Calculated properties

Within AFQMC, Sr2SBr2 (space group R-3m) is found to have a cohesive energy of 4.263 eV/atom. Within PET-MAD-S 1.6 (machine-learned potential), orthorhombic In5GaP6 (indium gallium phosphide) (space group C222) is found to have a formation energy of -0.4 eV per atom. rhombohedral KRb2YI6 (potassium rubidium yttrium iodide) (space group R-3) was studied in PET-OMat-S (machine-learned potential), where its elastic Debye temperature equals 89.45 K. triclinic In3Ga3SeS2Te3 (space group P1) was studied in HSE12, where its calculated smallest direct gap equals 1.686 eV. Within SCAN+rVV10, La3YO (space group Pm-3m) is found to have a formation energy of -1.3 eV per atom. As measured, unstrained Ba2Bi3 (Immm) has a volume of 38.43 Å³/atom (293 K, diffraction). Ba2Bi3 (space group Immm) (+2% biaxial strain in the (001) plane) was studied in DFT-PBEsol, where its volume equals 39 Å³ per atom. rhombohedral HgZnSSe (space group R3m) was studied in DFT (LDA), where its formation energy equals -0.5 eV per atom. stannite Cu2HgSiTe4 (space group I-42m) was studied in PBE0+SOC, where its calculated band gap equals 1.3 eV. Within DFT (r2SCAN), tetragonal Ba-Sr-Zn compound BaSrZn (space group P4/mmm) (lattice parameters set to BaCaZn values) is found to have a resistivity at 300 K of 41 μΩ cm. Y3Au2Ga (space group P4/mmm) was studied in DFT (LDA), where its formation energy equals -0.8 eV per atom. orthorhombic Ta2WTiC4 (tantalum tungsten titanium carbide) (space group Cmmm) was studied in DFT-PBEsol (remark: without LO-TO splitting), where its highest zone-center phonon frequency equals 747 cm⁻¹. rhombohedral MgCd2ZnTe4 (magnesium cadmium zinc telluride) (space group R3m) was studied in MACE-MPA-0 (machine-learned potential), where its shear modulus (Hill average) equals 13.24 GPa, its Young's modulus (Hill average) equals 35.34 GPa, its elastic constant C11 equals 56.58 GPa, its elastic constant C12 equals 26.75 GPa, its elastic constant C13 equals 22.44 GPa and its elastic constant C33 equals 65.38 GPa. tetragonal Ca-Zn-Al compound CaZn3Al (space group I4mm) was studied in DFT (r2SCAN), where its density equals 4.583 g/cm³, its mean distance to the nearest neighbour equals 2.660 Å, its lattice constant a equals 4.257 Å, its lattice constant c equals 10.52 Å and its mean distance from the Ca site to its 16 nearest neighbours equals 3.322 Å. Within DFT (LDA), trigonal GaGeP (space group P3m1) (under +4.5% shear between [0001] and [11-20]) is found to have a calculated smallest direct gap of 0.808 eV. Within hybrid DFT (HSE06), rhombohedral Mo2AuC (molybdenum gold carbide) (space group R3m) is found to have a lowest optical phonon at the zone centre (negative if imaginary) of 79.52 cm⁻¹. Within HSE12s, rhombohedral H6O2ICl (space group R3m) (-2% (0001) biaxial strain) is found to have a calculated smallest direct gap of 5.606 eV. orthorhombic Sr2HfS4 (strontium hafnium sulfide) (space group Pbam) was studied in DFT-PBEsol, where its calculated smallest direct gap equals 1.300 eV. Al3In3P4As2 (space group P3m1) was studied in DFT-PBEsol, where its transverse speed of sound in a polycrystal equals 2.958 km/s and its elastic Debye temperature equals 341.9 K. cubic Sc-Ag-Cd compound ScAgCd2 (space group Fm-3m) (lattice parameters set to ScAgZn2 values) was studied in DFT (r2SCAN), where its density of states within about 0.2 eV of the Fermi level equals 0.336 states/eV per atom and its mean Fermi velocity equals 6.376 10⁵ m/s. Within DFT (r2SCAN), W5TaAl2 (space group P-4m2) is found to have a resistivity from phonons at 300 K (in the basal plane) of 27.10 μΩ cm, a resistivity from phonons at 300 K (along c) of 30.55 μΩ cm, an electron-phonon coupling constant λ of 0.299 and an electrons' mean free path at 300 K of 7.446 nm. Within DFT-PBEsol, monoclinic Ta2WCN2 (space group Cm) is found to have a volume of 11 Å³ per atom. tetragonal Ta-Cu-Ga compound Ta4CuGa (space group I422) was studied in r²SCAN-L, where its formation energy equals -0.1 eV per atom. Within PET-OMAD-S (machine-learned potential), trigonal W3MoAl2C2 (tungsten molybdenum aluminum carbide) (space group P3m1) is found to have a bulk modulus of 171 GPa. monoclinic AlBN2 (space group Cm) (+1.5% (001) biaxial strain) was studied in rev-vdW-DF2, where its lowest optical phonon at the zone centre (negative if imaginary) equals 245.2 cm⁻¹, its mean lattice thermal conductivity at 300 K equals 172.1 W/(m K) and its mean lattice thermal conductivity at 300 K with a single isotope of each element equals 177.3 W/(m K). Within TPSSh, tetragonal BeCd3Te4 (beryllium cadmium telluride) (space group I-42m) is found to have a volume of 32 Å³ per atom. trigonal MgHg2Zn3S6 (magnesium mercury zinc sulfide) (space group P3m1) was studied in r²SCAN+D3(BJ)-ATM, where its hole mass (harmonic mean over directions) equals 0.508 m_e. Within PET-OMat-S (machine-learned potential), orthorhombic Cd4MnSe2Te3 (space group Imm2) (remark: not the ground state) is found to have a volume of 33 Å³ per atom. In the lab, unstrained BaTiO3 (R3m) shows a highest zone-centre phonon of 522 cm⁻¹ (single crystal, Raman scattering). Within DFT (r2SCAN), rhombohedral BaTiO3 (space group R3m) (-1.6% biaxial strain in the (11-20) plane) (remark: without LO-TO splitting) is found to have a highest zone-center phonon frequency of 523 cm⁻¹. orthorhombic SnGe2 (tin germanide) (space group Pnnm) was studied in hybrid DFT (HSE06), where its calculated band gap equals 0.0 eV. TiNbMo2 (space group Pm) was studied in DFT-PBEsol, where its Poisson's ratio (Hill average) equals 0.360, its longitudinal speed of sound in a polycrystal equals 5.791 km/s, its transverse speed of sound in a polycrystal equals 2.708 km/s and its elastic Debye temperature equals 361.1 K. tetragonal Zr-Ru-Al compound ZrRu4Al3 (space group P4/mmm) was studied in hybrid DFT (HSE06), where its lowest optical phonon at the zone centre (negative if imaginary) equals 145.0 cm⁻¹. tetragonal Hf-Ag compound Hf2Ag (space group I4/mmm) was studied in DFT (r2SCAN), where its formation energy equals -0.1 eV per atom.